When Ti7Sn (space group I4/mmm) is calculated with HISS (remark: doubtful), the volume is 17.8 Å³ per atom.
We ran r2SCAN on Hg2Mg5S4Se3 (space group R3m) and found that its volume is 25.1 Å³ per atom.
When S2As2O9 (space group P21/c) is calculated with r²SCAN+D3(BJ), the volume is 13.8 Å³ per atom. When it is measured, the volume is 14.13 Å³/atom (diffraction).
When UNi4Al (space group F-43m) is calculated with LDA+SOC, the volume is 12.7 Å³ per atom.
When SrCaPtCuAl4 (space group P1) is calculated with r2SCAN, the volume is 20.9 Å³ per atom.
When YMn2SnSi (space group I4mm) is calculated with PBEsol (remark: not the ground state), the volume is 17.4 Å³ per atom.
When stannite Cu2HgGeS4 (ε_biax = -3% in the (110) plane) is calculated with PBEsol, the volume is 18.8 Å³ per atom. In experiments on unstrained Cu2HgGeS4 (I-42m), the volume is 19.84 Å³/atom (diffraction).
When HgAg4 (space group Immm) is calculated with PBEsol, the volume is 17.4 Å³ per atom.
When AgLa2O3H (space group Immm) is calculated with PBEsol, the volume is 14.1 Å³ per atom.
When GaBiO4 (space group Cmmm) is calculated with PBEsol, the volume is 11.9 Å³ per atom.
We ran SOGGA on Cd2Pb3Sn3S8 (space group Pmm2) (+1% uniaxial strain parallel to [100]) and found that its volume is 23.2 Å³ per atom.
When Fe3Ni5 (space group P4/mmm) (under 9 GPa) is calculated with r2SCAN, the volume is 10.5 Å³ per atom.